Calculated properties

With DFT-PBE, we obtain for Ti (P6/mmm) an in-plane ρλ product of 15.74 10⁻¹⁶ Ω m² and a ρλ figure of merit for c-axis transport of 17.79 10⁻¹⁶ Ω m². With DFT (LDA), we obtain for ScGa2BP4 (Pm) (at 4 GPa) a me* of 0.48 m_0. Calculations on BCT-zinc oxide with MACE-MPA-0 (machine-learned potential) yield an energy relative to wurtzite of 29.44 meV atom⁻¹. With r2SCAN+rVV10, we obtain for GeSSe (P3m1, #156) (uniaxial strain ∥ [11-20]: +2%, transverse dimensions constant) a calculated band gap of 0.0 eV. Calculations on Nb3P (I-42m, #121) with DFT-PBE yield a N(E) within ~0.4 eV of EF of 0.835 states/eV per atom. Calculations on a sheet of ZnSnBr6 with hybrid DFT (HSE06) yield a calculated minimum direct band gap of 3.064 eV. With DFT (LDA), we obtain for Pb3SiS8 (R-3m, #166) a N(E) within ~0.4 eV of EF of 0.336 states/eV per atom. Calculations on Co8NbAl2Ti (P3m1, #156) with SevenNet-l3i5 (machine-learned potential) yield a lowest zone-center optical phonon frequency (negative if imaginary) of 61.69 cm-1. With MACE-MPA-0+D3(BJ) (machine-learned potential), we obtain for Sc4ZnCdO8 (F-43m, #216) a longitudinal wave velocity of the polycrystalline aggregate of 7.141 km/s, a transverse wave speed cT in a polycrystalline solid of 3.581 km/s and a Debye temperature from elastic constants of 515.1 K. With DFT-PBE, we obtain for rutile platinum dioxide (P4_2/mnm, #136) a N(E) within ~0.2 eV of EF of 0.474 states/eV per atom. Calculations on MgGeO3 (magnesium metagermanate) (P4mm, #99) (P = 1 GPa) with DFT (LDA) yield a me* of 0.24 m_0. With DFT-PBE, we obtain for AuMn (C2/m, #12) (biaxially strained by -0.5% in the (100) plane) a magnetic moment per atom of 0.0 Bohr magnetons per atom. Calculations on Rb2HCl (P4/mbm) with DFT-PBEsol yield a calculated band gap of 3.1 eV. With DFT-PBEsol, we obtain for SnGe2Te3 (I4/mmm, #139) (P = 3 GPa) a relative change in volume ΔV/V0 of -5.115 %. Calculations on Sn4S5Se3 (P3m1, #156) (biaxially strained by +0.8% in the (0001) plane) with PBE+D3(BJ) (remark: doubtful) yield a direction-averaged hole mass mh (harmonic mean) of 0.653 m_0. Calculations on Eu3PBi (P-6m2, #187) with PET-OMat-S (machine-learned potential) yield a lowest zone-center optical phonon frequency (negative if imaginary) of 33.21 cm-1. With DFT (LDA), we obtain for NbTaK2O6 (Fm-3m, #225) a calculated minimum direct band gap of 1.751 eV. Calculations on YAl3N4 (Pm-3m) (on the lattice of ScAl3N4) with WC yield a calculated band gap of 1.5 eV. Calculations on TaVCSi (R3m, #160) (uniaxial strain ε = -1% along [0001]) with DFT (LDA) yield a N(E) within ~0.2 eV of EF of 0.847 states/eV per atom, a Fermi-surface average of vF of 3.649 10⁵ m/s, an elastic strain energy of 0.612 meV atom⁻¹ and a uniaxial normal stress (compression negative) of -1.628 GPa. With DFT-PBEsol, we obtain for AlScLu2O6 (R-3, #148) (R-3 ordered phase, 64% dissimilar pairs) a V/N of 12 Å3/atom. Calculations on Ag2MgSiS4 (Pmn2_1, #31) with DFT-PBE yield a V/N of 22 Å3/atom. With PBE+D3(BJ), we obtain for W3MoS8 (Pmm2) (+1.6% biaxial strain in the (010) plane) (remark: doubtful) a me* of 0.56 m_0. With DFT (r2SCAN), we obtain for a sheet of TaMoS4 (+3% biaxial strain in its plane) a N(E) within ~0.2 eV of EF of 0.353 states/eV per atom. When ZnS (P63mc) is measured, the band gap is 3.85 eV (4H). Calculations on 4H-zinc sulfide (initial space group P63mc, form 2) with HSE06@PBE yield a calculated minimum direct band gap of 3.437 eV. Calculations on hexagonal YAlO3 (P63/mmc) (+3% biaxial strain in the (11-20) plane) with PBE0@PBE yield a calculated minimum direct band gap of 6.075 eV. Calculations on Ta3Hf2O10 (C2/m, #12) with MACE-MPA-0 (machine-learned potential) yield a bulk modulus B0 of 289 GPa. With PET-OMAD-S (machine-learned potential), we obtain for WBa3S6 (Fm-3m, #225) a V/N of 28 Å3/atom. With WC, we obtain for InGaN2 (P4/mmm, #123) (remark: doubtful) a N(E) within ~0.2 eV of EF of 0.124 states/eV per atom. With DFT (LDA), we obtain for LiSrP (P-62m) a direction-averaged hole mass mh (harmonic mean) of 0.280 m_0. With PET-OMat-S+D3(BJ) (machine-learned potential), we obtain for RuO4 (C2/c) (at 2 GPa) a V/N of 14 Å3/atom. In experiments on unstrained WO3 (P4/nmm), the volume is 13.83 Å³/atom (diffraction). Calculations on alpha-tungsten trioxide (P4/nmm, #129) (biaxially strained by -1% in the (100) plane) with DFT (r2SCAN) yield a V/N of 14 Å3/atom. With HSEsol, we obtain for Y5Si3Ge (P6_3/mcm, #193) a calculated band gap of 0.0 eV.